Calculated properties

Formula, Symmetry, System, Functional, Mean atomic volume [Å3/atom], experiment
ScGaNb2O8, "P-1, No. 2", under biaxial strain of +4.5% in the (010) plane, GGA-PBEsol, 12, -
ZrPtSi, "Pnma, No. 62", [001] axis strained uniaxially by -1%, r²SCAN+SOC, 16, "unstrained ZrPtSi (Pnma): volume = 16.17 Å³/atom (295 K, diffraction)"
LaNi, "Cmcm, No. 63", -, GGA-PBEsol, 22, -
scandium dioxide (ScO2), "C2/m, No. 12", -, vdW-DF2, 11, -
C30H18, "P21/c, No. 14", at 4 GPa, PET-OMAD-S+D3(BJ) (machine-learned potential), 8, "C30H18 (P21/c) at ambient pressure: volume = 9.30 Å³/atom (100 K, diffraction)"
Ni4Al3, "I4/mmm, No. 139", -, GGA-PBEsol, 12, -
VNbO4, P-421m, -, PET-OMat-S (machine-learned potential), 12, -
silica (SiO2), "I4/m, No. 87", -, PET-OMAD-S (machine-learned potential), 9, "SiO2 (P3221): volume = 12.56 Å³/atom (298 K, diffraction)"
CsNa2NbO4, "I-42m, No. 121", -, PET-MAD-S 1.6 (machine-learned potential), 18, -
SrSn2Te3, "Immm, No. 71", -, LDA, 32, -
Ba3As2S8, "P-3m1, No. 164", under biaxial strain of -1.5% in the (0001) plane, r²SCAN, 26, -
Pb4CGe3, "P3m1, No. 156", -, MS1, 27, -
AlBr2I, C2/m, -, rev-vdW-DF2, 30, -
Sr2ScBiO6, "Fm-3m, No. 225", -, TM, 14, -
SnZnSe2, P3m1, -, BEEF-vdW, 31, -
ordered PbSe0.8Te0.2, "P-6m2, No. 187", -, GGA-PBEsol, 36, -